DFT results

BiIn2S2Sb (Cm), -2% uniaxial strain along [010] by SevenNet-0+D3(BJ) (machine-learned potential) → energy relative to the unstrained cell 0.638 meV/atom, uniaxial stress, positive in tension -0.395 GPa
CdI2-type SiS2 (P-3m1) by PBEsol+D3(BJ) (remark: doubtful: it includes the strain energy of another functional's geometry) → energy relative to the I-42d structure -72.11 meV/atom
B1 calcium oxide, -3% uniaxial strain along [110] by GLLB-SC → computed band gap 7.15 eV; vs experiment: unstrained CaO (NaCl type, Fm-3m): band gap 7.0 eV (approximate value)
As2CsK2Rb3 (P3m1), -2% uniaxial strain along [0001] by SevenNet-0 (machine-learned potential) → energy relative to the unstrained cell 0.789 meV/atom, uniaxial stress, positive in tension -0.300 GPa
Se5Sn2 (C2/m) by PBEsol → energy of formation -0.16 eV/atom
CGaHf2 (R-3m) by WC (remark: doubtful: it includes the strain energy of another functional's geometry) → energy of formation -0.83 eV/atom
LaCrO3 (R-3c) by r²SCAN (remark: not the ground state) → energy of formation -3.17 eV/atom; vs experiment: LaCrO3 (Pnma): formation enthalpy -1536 kJ/mol (298.15 K, from solid-state cell emf measured at 875-1175 K)
CaORu2S5 (Cm) by r²SCAN → density of states within about 0.4 eV of the Fermi level 0.432 states/eV per atom, shear modulus (Hill average) 46.19 GPa, Young's modulus (Hill average) 117.3 GPa, highest zone-centre vibration of the computed cell 511.6 cm⁻¹, Poisson's ratio (Hill average) 0.270, longitudinal speed of sound in a polycrystal 5.628 km/s
Rb2PdF2I2 (Pmm2) by LAK → computed band gap 0.91 eV
Pt4AuCuSn2 (Amm2) by SOGGA → density of states within about 0.2 eV of the Fermi level 0.364 states/eV per atom
TaRh2Ga (P4/mmm) by HISS → computed band gap 0.00 eV
As6In7P (R3m) by PBEsol (remark: without LO-TO splitting) → top optical phonon 309 cm-1
ordered Sn0.25Si0.75 (Pmmn), -4.5% uniaxial strain along [010] by GFN1-xTB (tight binding) → volume 23.7 Å³/atom
CCa2O4 (Pnma), on the lattice of Ca2SiO4 by r2SCAN+D3(BJ) → lowest optical phonon at the zone centre (negative if imaginary) 68.29 cm⁻¹, mean electronic relative permittivity 2.927, long-wavelength refractive index (mean over directions) 1.711
YWO4 (C2/c) by LDA (remark: doubtful: it includes the strain energy of another functional's geometry) → energy of formation -3.09 eV/atom
Ag4La3LuO4 (I4mm) by SevenNet-l3i5 (machine-learned potential) → energy of formation -1.93 eV/atom